Task: estimate the GGA-PBE result for K2CuP (Cmcm).
Answer: cell volume per atom 26.9 A^3/atom

Q: What does r²SCAN give for Sr$_2$TiVO$_6$ (P4/mmm)?
A: The theoretical bandgap is 0.00 eV.

Task: estimate the r²SCAN result for SrIrPtSnSi (P4/nmm).
Answer: cell volume per atom 19.8 A^3/atom

Q: What does r²SCAN give for LaIrPtSi$_2$ (P4/nmm)?
A: The cell volume per atom is 17.9 A^3/atom.

Q: What does r2SCAN+D4 give for Li$_2$Ga$_2$Te$_3$ (C2/m)?
A: The ρ is 4.81 g/cm3 and the signed distance to the hull of all other phases (positive above) is 60 meV per atom.

Q: What does DD-r2SCANH with spin-orbit coupling give for Rb2AuBi (Cmcm)?
A: The excess of the smallest direct bandgap over the fundamental bandgap at the DD-r2SCANH level is 0.15 eV.

Task: estimate the r2SCAN+rVV10 result for Cs$_2$SiN$_2$ (C2/m).
Answer: cell volume per atom 22.7 A^3/atom

Q: What does HSE give for K$_2$Tl$_3$I$_5$ (C2/m)?
A: The theoretical smallest valence-to-conduction band separation at the same k-point is 3.30 eV.

Q: What does r2SCAN+U+rVV10 give for MnTi2Br6 (P-31m)?
A: The theoretical minimum vertical gap of the isolated monolayer minus its band gap is 0.03 eV, the monolayer ionization potential is 5.38 eV, the vacuum potential step across an isolated monolayer is 0.00 eV, the theoretical band gap increase from bulk to freestanding monolayer is 0.07 eV and the isolated-layer net areal moment density m/A is 0 μB per nm².

Task: estimate the HSE result for MgSiAsP (I2$_1$2$_1$2$_1$).
Answer: theoretical smallest valence-to-conduction band separation at the same k-point 1.86 eV

Task: estimate the r²SCAN result for SrAgO$_2$ (P4/mmm).
Answer: reaction energy for O$_2$ evolution 1.25 eV per molecule and first-step weight loss due to O$_2$ release 3.5 %

Q: What does r2SCAN+rVV10 give for V$_2$O$_5$ (Fdd2)?
A: The cell volume per atom is 16.0 A^3/atom.
Measurements on V2O5 (Pmmn) find a volume of 12.80 Å³/atom (292 K, diffraction).

Q: What does r²SCAN give for LiMn$_2$ReO$_6$ (R3)?
A: The highest magnetic moment on any atom is 3.78 Bohr magnetons, the magnetization is 0.00 T and the energy of the lowest non-ferromagnetic order relative to the ferromagnetic state is -93 meV per magnetic atom.

Task: estimate the r2SCAN+rVV10 result for CsK$_2$As$_7$ (P-1).
Answer: net spin moment 0.00 μ_B/atom

Q: What does r2SCAN+rVV10 give for YH$_2$Cl (Cmcm)?
A: The ρ is 3.64 g/cm3, the signed distance to the hull of all other phases (positive above) is 61 meV per atom and the atomisation energy per atom is 3.97 eV/atom.

Task: estimate the GGA-PBE result for antifluorite K$_2$ReBr$_6$.
Answer: ρ 4.11 g/cm3, signed distance to the hull of all other phases (positive above) -17 meV per atom and atomisation energy per atom 2.97 eV/atom
Experimentally, K2ReBr6 (Fm-3m) has a density of 4.4 g/cm³ (J1_1 type, X-ray density).

Q: What does r²SCAN give for MnAu$_3$ (P6$_3$/mmc)?
A: The E$_f$ is -0.21 eV/atom.

Task: estimate the r2SCAN+rVV10 result for elpasolite Cs$_2$KScCl$_6$ (Fm-3m).
Answer: ρ 2.96 g/cm3, signed distance to the hull of all other phases (positive above) -5 meV per atom and atomisation energy per atom 3.94 eV/atom

Q: What does r2SCAN+U give for NaMnPd$_2$O$_6$ (Cmcm) (remark: the magnetic order is undecided)?
A: The net spin moment is 0.00 μ_B/atom.

Task: estimate the GGA-PBE result for Li2BaTiSe4 (Fddd).
Answer: ρ 3.93 g/cm3 and atomisation energy per atom 4.00 eV/atom

Task: estimate the HSE result for Mg$_3$Al$_4$Si$_3$N$_{10}$ (P1).
Answer: theoretical smallest valence-to-conduction band separation at the same k-point 5.71 eV

Task: estimate the GGA-PBE result for ZrTi$_2$Nb (Pmmn).
Answer: net spin moment 0.00 μ_B/atom

Task: estimate the r²SCAN result for Ba$_2$YBiO$_6$ (I4/m).
Answer: net spin moment 0.00 μ_B/atom

Q: What does r2SCAN+rVV10 fit to orders, mean field give for CoF$_2$ (P4$_2$/mnm)?
A: The mean-field Néel temperature T_N from energy mapping is 48 K.